We ran r2SCAN meta-GGA on MgAu4Zn2Sn (#166) and found that its mean Bader basin volume (Mg) is 5.5 Å³, its mean Bader basin volume (Au) is 23.3 Å³, its mean Bader basin volume (Zn) is 12.9 Å³ and its mean Bader basin volume (Sn) is 20.1 Å³.
When Ca3Al2P4 (#58) is calculated with r2SCAN meta-GGA, the hole mass (along c) is 0.24 m_e, the hole mass (along b) is 0.86 m_e and the hole mass (along a) is 5.5 m_e.
We ran r2SCAN+rVV10 on CsPbHoCl6 (#149) and found that its mean Bader basin volume (Cs) is 39.8 Å³, its mean Bader basin volume (Pb) is 24.5 Å³, its mean Bader basin volume (Ho) is 14.7 Å³ and its mean Bader basin volume (Cl) is 36.1 Å³.
We ran r2SCAN+U on MgVBO4 (Cmcm) and found that its mean Bader basin volume (Mg) is 4.9 Å³, its mean Bader basin volume (V) is 7.9 Å³, its mean Bader basin volume (B) is 1.2 Å³ and its mean Bader basin volume (O) is 12.2 Å³.
We ran r2SCAN meta-GGA on LaY2In6 (#191) and found that its resistivity times mean free path along worst axis is 24.7 ×10⁻¹⁶ Ω m².
When ScPt6Ga (#123) is calculated with r2SCAN meta-GGA, the interband ε2 (0.5 eV) is 14, the interband ε2 (0.75 eV) is 25, the interband ε2 (1 eV) is 33, the interband ε2 (1.25 eV) is 35, the interband ε2 (1.5 eV) is 27 and the interband ε2 (2 eV) is 28.
When Gd3ScO6 (#148) is calculated with r2SCAN meta-GGA, the mean Bader basin volume (Gd) is 15.2 Å³, the mean Bader basin volume (Sc) is 8.5 Å³ and the mean Bader basin volume (O) is 15.4 Å³.
When RbLuMgS3 (#63) is calculated with r2SCAN+rVV10, the band centre from the valence band top (filled shells, S 3p) is -1.59 eV.
When SrLaMnN4 (P21/m) is calculated with r2SCAN meta-GGA, the distance to the next valence band is 0.00 eV.
When La5CoPb3 (P63/mcm) is calculated with r2SCAN meta-GGA, the states at the Fermi level per eV per atom of its element (La 5d) is 0.47, the states at the Fermi level per eV per atom of its element (La 4f) is 0.063, the states at the Fermi level per eV per atom of its element (Co 3d) is 0.48, the states at the Fermi level per eV per atom of its element (Pb 6s) is 0.007 and the states at the Fermi level per eV per atom of its element (Pb 6p) is 0.28.
When SrCuTeF (P4/nmm) is calculated with r2SCAN meta-GGA, the distance to the next valence band is 0.00 eV.
In experiments on BN (hexagonal layered, P63/mmc), the smallest direct gap is 6.36 eV (film, 300 K, photocurrent excitation spectroscopy). When h-boron nitride (#194) is calculated with GW (G₀W₀@r2SCAN), the theoretical least direct gap is 6.79 eV, the quasiparticle weight at valence top is 0.80 and the quasiparticle weight at conduction bottom is 0.84.